1. AgRuTaO5 (Pc, monoclinic): r²SCAN maximum local magnetic moment 1.11 μ_B, saturation magnetic polarisation Js 0.00 T
2. FeIn2AlO6 (Ibca, orthorhombic): r2SCAN+U maximum local magnetic moment 3.99 μ_B, saturation magnetic polarisation Js 0.00 T, energy of the lowest non-ferromagnetic order relative to the ferromagnetic state -11 meV per magnetic atom
3. tapiolite-(Mn) (MnTa2O6): r2SCAN+U maximum local magnetic moment 4.20 μ_B, saturation magnetic polarisation Js 0.00 T, energy of the lowest non-ferromagnetic order relative to the ferromagnetic state -5 meV per magnetic atom
4. CsAg3F9 (P6/mmm, hexagonal): r²SCAN maximum local magnetic moment 0.40 μ_B, saturation magnetic polarisation Js 0.00 T, magnitude of the spin polarisation P at the Fermi energy 0.00 %, energy of the lowest non-ferromagnetic order relative to the ferromagnetic state -11 meV per magnetic atom
5. Ca2La3Fe2Nb2P2N7 (I4/mmm, tetragonal): r²SCAN maximum local magnetic moment 2.61 μ_B, saturation magnetic polarisation Js 0.00 T, magnitude of the spin polarisation P at the Fermi energy 0.00 %, energy of the lowest non-ferromagnetic order relative to the ferromagnetic state -382 meV per magnetic atom
6. FeTe (P6_3/mmc, hexagonal): r2SCAN+rVV10 maximum local magnetic moment 3.03 μ_B, saturation magnetic polarisation Js 0.00 T, magnitude of the spin polarisation P at the Fermi energy 0.00 %, energy of the lowest non-ferromagnetic order relative to the ferromagnetic state -86.5 meV per magnetic atom; vs observed: FeTe (P4/nmm): ordered moment = 2 μB (for Fe, approximate, slightly off-stoichiometric)
7. CaCu3O4 (P4/mmm, tetragonal): r2SCAN+U maximum local magnetic moment 0.68 μ_B, saturation magnetic polarisation Js 0.00 T, energy of the lowest non-ferromagnetic order relative to the ferromagnetic state -117.4 meV per magnetic atom
8. Sr3Fe2CoZn3As6 (Pmmn, orthorhombic): r²SCAN maximum local magnetic moment 2.90 μ_B, saturation magnetic polarisation Js 0.00 T
9. FeCo2Rh2 (P4/m, tetragonal): r²SCAN maximum local magnetic moment 3.29 μ_B, saturation magnetic polarisation Js 1.63 T, magnitude of the spin polarisation P at the Fermi energy 51 %, energy of the lowest non-ferromagnetic order relative to the ferromagnetic state 60 meV per magnetic atom
10. NiPt2 (Immm): r²SCAN maximum local magnetic moment 1.00 μ_B, saturation magnetic polarisation Js 0.48 T, magnitude of the spin polarisation P at the Fermi energy 52 %, energy of the lowest non-ferromagnetic order relative to the ferromagnetic state 42 meV per magnetic atom
11. ThMnCoSn2 (P4/nmm, tetragonal): r²SCAN maximum local magnetic moment 4.02 μ_B, saturation magnetic polarisation Js 0.00 T, magnitude of the spin polarisation P at the Fermi energy 0.00 %, energy of the lowest non-ferromagnetic order relative to the ferromagnetic state -9 meV per magnetic atom
12. Nb3Fe8Zn (P3m1, trigonal): r²SCAN maximum local magnetic moment 3.19 μ_B, saturation magnetic polarisation Js 0.00 T, magnitude of the spin polarisation P at the Fermi energy 0.00 %, energy of the lowest non-ferromagnetic order relative to the ferromagnetic state -43 meV per magnetic atom
13. Ni2Al2O5 (P-1, triclinic): r2SCAN+U maximum local magnetic moment 1.69 μ_B, saturation magnetic polarisation Js 0.00 T, energy of the lowest non-ferromagnetic order relative to the ferromagnetic state -44 meV per magnetic atom
14. Ni3Sn-type Sc3In: r²SCAN maximum local magnetic moment 0.46 μ_B, saturation magnetic polarisation Js 0.24 T, magnitude of the spin polarisation P at the Fermi energy 80 %, energy of the lowest non-ferromagnetic order relative to the ferromagnetic state 12 meV per magnetic atom; vs observed: ordered moment = 0.045 μB (for Sc, zero-field magnetization extrapolated to T = 0), saturation moment per atom = 0.05 μB
15. FeGa2Al (P4_2/mnm, tetragonal): r²SCAN maximum local magnetic moment 0.59 μ_B, saturation magnetic polarisation Js 0.00 T, energy of the lowest non-ferromagnetic order relative to the ferromagnetic state -2 meV per magnetic atom
16. Co2Sb2Se5 (Pmn2_1, orthorhombic): r2SCAN+rVV10 maximum local magnetic moment 1.14 μ_B, magnitude of the spin polarisation P at the Fermi energy 57 %
17. Li4Mg2CdNb2S9 (C2/m, monoclinic): r²SCAN maximum local magnetic moment 0.58 μ_B, saturation magnetic polarisation Js 0.00 T, energy of the lowest non-ferromagnetic order relative to the ferromagnetic state -26.4 meV per magnetic atom
18. orthorhombic YNiO3 perovskite: r²SCAN maximum local magnetic moment 1.32 μ_B, saturation magnetic polarisation Js 0.22 T, energy of the lowest non-ferromagnetic order relative to the ferromagnetic state 11 meV per magnetic atom; vs observed: YNiO3 (phase not stated): ordered moment = 0.7 μB (for Ni, Ni4+ site, contracted octahedra, neutron diffraction)
19. SrCu2(BO3)2 (I-42m, tetragonal): r2SCAN+U maximum local magnetic moment 0.68 μ_B, saturation magnetic polarisation Js 0.00 T, energy of the lowest non-ferromagnetic order relative to the ferromagnetic state -10 meV per magnetic atom
20. TiCr2Ir3 (Pmma): r²SCAN maximum local magnetic moment 2.79 μ_B, saturation magnetic polarisation Js 0.00 T, magnitude of the spin polarisation P at the Fermi energy 0.00 %, energy of the lowest non-ferromagnetic order relative to the ferromagnetic state -128 meV per magnetic atom
21. NaCu2Mg2CrV4O16 (C2/m): r²SCAN (remark: the magnetic order is undecided) maximum local magnetic moment 2.39 μ_B, saturation magnetic polarisation Js 0.04 T, energy of the lowest non-ferromagnetic order relative to the ferromagnetic state -17 meV per magnetic atom
22. CsCe(CN2)2 (C2/c): r²SCAN (remark: the magnetic order is undecided) maximum local magnetic moment 0.96 μ_B, saturation magnetic polarisation Js 0.00 T
23. BaNi2SiO6 (P2_1/m, monoclinic): r2SCAN+U (remark: the magnetic order is undecided) maximum local magnetic moment 1.62 μ_B, saturation magnetic polarisation Js 0.00 T, energy of the lowest non-ferromagnetic order relative to the ferromagnetic state -41 meV per magnetic atom
24. Mn4NH3 (Pm-3m, cubic): r²SCAN maximum local magnetic moment 3.13 μ_B, saturation magnetic polarisation Js 0.00 T, magnitude of the spin polarisation P at the Fermi energy 0.00 %, energy of the lowest non-ferromagnetic order relative to the ferromagnetic state -12 meV per magnetic atom